DFT results

Task: estimate the r2SCAN result for a neutral niobium vacancy (V_Nb) in C2NbTi (R-3m, No. 166) (28 atoms/cell).
Answer: electronic DOS in a window of about ±0.4 eV centered on the Fermi energy 0.242 states/eV per atom

Q: What does PBEsol give for a neutral Te-on-Ga antisite in a sheet of GaTe (36-atom cell)?
A: The theoretical largest energy gap near the Fermi level is 0.471 eV and the theoretical electronic gap between occupied and empty levels is 0.000 eV.

Q: What does PBEsol give for a slab model of the (110) surface of Al2CoNi (around 8 Å in thickness)?
A: The electronic DOS in a window of about ±0.2 eV centered on the Fermi energy is 0.628 states/eV per atom.

Task: estimate the PBE result for the hexagonal germanium(IV) oxide(0001) surface (film thickness 9.6 Å).
Answer: surface energy 0.5 J/m²

Task: estimate the PBE result for AlIn2N4Sc (P2/m, No. 10).
Answer: average electron effective mass 0.15 m0

Q: What does PBEsol give for the C2MoTa(11-20) surface (P-6m2, No. 187) (film thickness 5.9 Å)?
A: The mean NN distance is 2.074 angstrom, the separation of the film's two opposite outermost atomic planes is 4.321 angstrom and the shortest nearest-neighbor distance is 1.990 angstrom.

Q: What does r²SCAN+rVV10 give for CdPbSSe (I-4m2, No. 119)?
A: The theoretical band gap E_g is 0.3 eV.

Q: What does PET-OMat-S (machine-learned potential) give for a neutral aluminum-on-indium antisite defect (Al_In) in AlInPSb (P3m1, No. 156) (36-atom supercell, elemental reference states)?
A: The defect formation energy is -0.3 eV.

Task: estimate the PET-OMAD-S (machine-learned potential) result for C4MoSi3 (P3m1, No. 156).
Answer: bulk modulus B_0 213 GPa

In experiments on undoped SrTiO3 (Pm-3m), the band gap is 3.2 eV (powder, photoelectrochemical photocurrent spectrum).
Task: estimate the AM05 result for magnesium at the strontium position (Mg_Sr) in cubic strontium titanium trioxide (Pm-3m, No. 221) (1 out of 7).
Answer: theoretical largest energy gap near the Fermi level 1.843 eV and theoretical electronic gap between occupied and empty levels 1.843 eV

Q: What does PBE+D3(BJ) give for Se6Sn2Ti (R-3, No. 148)?
A: The formation enthalpy is -0.5 eV atom⁻¹.

Q: What does rev-vdW-DF2 give for an ultrathin sheet of GaInSeTe (Cm, No. 8) (1L) (remark: doubtful)?
A: The conduction band minimum below the vacuum level is 4.3 eV.

Task: estimate the LDA result for LuNi2B2C (lutetium nickel borocarbide) (I4/mmm, No. 139).
Answer: V/N 10 A^3/atom

Q: What does r²SCAN+D3(BJ) give for cadmium at the indium position (Cd_In) (site 3 of 3) in ordered In0.5Al0.5N (P3m1, No. 156) (16.7% Cd-doped) (remark: doubtful: the moment doesn't fit the electron count, so bands are partly filled on this k-mesh)?
A: The net spin magnetization integrated over the cell is 0.843 Bohr magnetons and the maximum spin magnetic moment on a single atom is 0.323 Bohr magnetons.

Task: estimate the PBE0@PBE result for the (010) surface of In2Al2PAs3 (Cm) (10.3 Å film).
Answer: ionisation energy 5.9 eV

Q: What does PBE give for the MnP-type nickel monosilicide(100) surface (film thickness 5.2 Å)?
A: The mean NN distance is 2.285 angstrom, the separation of the film's two opposite outermost atomic planes is 4.250 angstrom and the shortest nearest-neighbor distance is 2.270 angstrom.

Q: What does PET-OMat-S+D3(BJ) (machine-learned potential) give for Br5IMg2Pb (Pm, No. 6)?
A: The V/N is 30 A^3/atom.

Q: What does PBEsol give for the HfO3Zn(11-20) surface (R3c, No. 161) (film thickness 10.6 Å)?
A: The surface energy is 1.5 J/m².

Q: What does HSE06@PBE give for the (010) surface of ZrO2 (Pca21) (15.3 Å film)?
A: The ionisation energy is 8.2 eV.

Q: What does AM05 give for a neutral barium vacancy (V_Ba) (site 1 of 2) in 6H-perovskite Ba3CaO9Ru2 (30-atom supercell, elemental reference states) (remark: doubtful: it includes the strain energy of another functional's geometry)?
A: The defect formation energy is 7.1 eV.

Q: What does PBEsol give for Sn substituting for P in InBNP (P3m1) (25% Sn)?
A: The cell length a is 3.379 angstrom, the c lattice constant is 5.831 angstrom, the mean distance between the dopant and its 3 nearest neighbours is 2.281 angstrom and the lattice volume change on a per-atom basis is 5.531 %.

Measurements on Fe (δ, Im-3m) find a mean surface energy of 2.22 J/m² (high temperature, near melting point).
Q: What does MS2 give for the hcp elemental iron(11-20) surface (film thickness 7.3 Å) (remark: doubtful: it includes the strain energy of another functional's geometry)?
A: The surface energy is 4.2 J/m².

Task: estimate the PBEsol result for the TiW7(010) surface (Cmmm, No. 65) (film thickness 4.5 Å) (remark: doubtful).
Answer: electronic DOS in a window of about ±0.2 eV centered on the Fermi energy 1.261 states/eV per atom

Task: estimate the PBEsol result for H4LiN2Na (Fdd2, No. 43).
Answer: formation enthalpy -0.5 eV atom⁻¹

Task: estimate the PBEsol result for the B19 IrW(100) surface (film thickness 6.7 Å).
Answer: electronic DOS in a window of about ±0.2 eV centered on the Fermi energy 0.939 states/eV per atom

When MgO (Fm-3m) is measured, the ionisation energy is 6.7 eV (MIES).
Q: What does PBE give for the (001) surface of MgO (Fm-3m) (4.2 Å film)?
A: The ionisation energy is 5.3 eV.

Q: What does PBE+D3(BJ) give for vanadium at the molybdenum position in MoS2Se2Ta (P-6m2, No. 187) (1 out of 4) (remark: doubtful)?
A: The electronic DOS in a window of about ±0.4 eV centered on the Fermi energy is 0.508 states/eV per atom.

Task: estimate the PBEsol result for a slab model of the (110) surface of CdSe (cadmium(II) selenide) (ca. 8 Å thick, outermost selenium exchanged for tellurium).
Answer: mean NN distance 2.775 angstrom, geometric thickness (center to center of the outermost atoms) 6.772 angstrom and nearest-neighbour separation between a substitutional atom and the host film 2.892 angstrom

Experiment gives Au (Fm-3m) a Poisson's ratio of 0.422, a longitudinal speed of sound of 3240 m/s (293 K, hard drawn), a transverse speed of sound of 1.2 km/s (polycrystal, 295 K) and a Debye temperature of 162.3 K (compiled low-temperature limit).
Q: What does MACE-MPA-0 (machine-learned potential) give for fcc gold?
A: The Voigt-Reuss-Hill Poisson ratio ν_VRH is 0.431, the polycrystalline longitudinal elastic wave velocity v_l is 2.985 km s⁻¹, the v_t (polycrystal) is 1.038 km s⁻¹ and the Debye temperature from elastic constants is 133.8 K.

Q: What does r2SCAN give for the (101) surface plane of Ni2B (dinickel boride) (I4/mcm, No. 140) (film thickness 8.0 Å)?
A: The surface energy is 2.5 J/m².

Task: estimate the PBEsol result for the (001) surface of Ti2GeSi3 (P2/c) (8.6 Å film).
Answer: electronic DOS in a window of about ±0.2 eV centered on the Fermi energy 0.698 states/eV per atom

Task: estimate the r²SCAN+rVV10 result for Mo2Te8TiW (Pmm2, No. 25).
Answer: electronic DOS in a window of about ±0.4 eV centered on the Fermi energy 0.385 states/eV per atom